MnCo3Se4 (P-43m) by DFT-r2SCAN (remark: doubtful) -> largest spin moment on one atom 3.731 μB
VFe3O6 (R3) by DFT-HSE06 (remark: not the ground state; doubtful) -> largest spin moment on one atom 4.217 μB
RbVI3 (P63/mmc), in the CsVI3 lattice by DFT-r2SCAN -> largest spin moment on one atom 2.799 μB; vs experiment: unstrained RbVI3 (P63/mmc): ordered moment 1.4 μB (for V, extrapolated to 0 K)
iron orthotantalate (F222) by N12 -> largest spin moment on one atom 3.515 μB; vs experiment: FeTaO4 (P42/mnm): ordered moment 2.96 μB (for Fe, 77 K)
pyrochlore Lu2V2O7, +2.4% uniaxial deformation along [110], cell otherwise fixed by DFT-HSE06 -> largest spin moment on one atom 0.886 μB, energy relative to the unstrained cell 6.560 meV/atom, uniaxial stress, positive in tension 7.707 GPa; vs experiment: unstrained Lu2V2O7 (Fd-3m): ordered moment 0.95 μB (powder, for V, 5 K, SQUID saturation moment per V)
hexagonal InFeO3 (P63/mmc), under 9 GPa pressure by DFT-HSE06 (remark: not the ground state) -> largest spin moment on one atom 4.095 μB
Sr2K2NiO2S2 (I4/mmm), in the Sr2K2NiO2Se2 lattice by HISS -> largest spin moment on one atom 1.784 μB
MnCu2SnTe3Se (Cm), in the MgCu2SnTe3Se lattice by HSEsol -> largest spin moment on one atom 4.524 μB
nickel(II) tungstate (P2/c), (001) in-plane biaxial strain of -2% by DFT-PBEsol (remark: not the ground state) -> largest spin moment on one atom 1.506 μB, energy relative to the unstrained cell 7.994 meV/atom, mean in-plane stress, positive in tension -6.301 GPa; vs experiment: NiWO4 (P2/c): ordered moment 2.25 μB (for Ni, by neutron diffraction, on a single crystal)
ZnRhF6 (R-3) by HISS -> largest spin moment on one atom 0.719 μB
copper(II) metasilicate (Pmma), +3% uniaxial deformation along [010], cell otherwise fixed by r²SCAN+D3(BJ) (remark: not the ground state) -> largest spin moment on one atom 0.723 μB, energy relative to the unstrained cell 11.62 meV/atom, uniaxial stress, positive in tension 10.88 GPa
RbCrS2 (R3m) by revTPSS -> largest spin moment on one atom 2.999 μB
HfVTi2S8 (P3m1), on the lattice of HfZrTi2S8 by DFT-r2SCAN -> largest spin moment on one atom 1.309 μB
InGeCrF6 (P3), +1.5% uniaxial deformation along [11-20], cell otherwise fixed by TASK -> largest spin moment on one atom 3.061 μB
iron(IV) fluoride (Cmmm), uniaxial strain ∥ [100]: +1.5% by DFT-r2SCAN (remark: not the ground state) -> largest spin moment on one atom 3.191 μB
MgAgAs-type ErPdSb by DFT-HSE06 -> largest spin moment on one atom 3.019 μB
monoclinic wolframite-type copper(II) tungstate, (010) in-plane biaxial strain of +2% by DFT-r2SCAN (remark: not the ground state) -> largest spin moment on one atom 0.705 μB, energy relative to the unstrained cell 5.555 meV/atom; vs experiment: unstrained CuWO4 (triclinic cuproscheelite, P-1): ordered moment 0.67 μB (for Cu)
LuFeO3 (R-3c) by DFT-HSE06 -> largest spin moment on one atom 4.187 μB; vs experiment: LuFeO3 (P63cm): ordered moment 2.84 μB (for Fe, at 6 K, by neutron diffraction, on a bulk sol-gel sample)
BaMnWO6 (P312), +1% uniaxial strain along [11-20] by WC -> largest spin moment on one atom 2.644 μB
β-cobalt(II) pyroarsenate, under 5 GPa pressure by DFT-r2SCAN -> largest spin moment on one atom 2.652 μB
NaCrTiS4 (Cm), at 5 GPa by DFT (LDA) -> largest spin moment on one atom 2.488 μB
O (P42/mnm) by HISS -> largest spin moment on one atom 0.660 μB
SrRuFeB2 (I-4m2) by DFT-HSE06 -> largest spin moment on one atom 2.164 μB
NbVCl6 (I4/mmm) by DFT-HSE06 (remark: not the ground state) -> largest spin moment on one atom 2.591 μB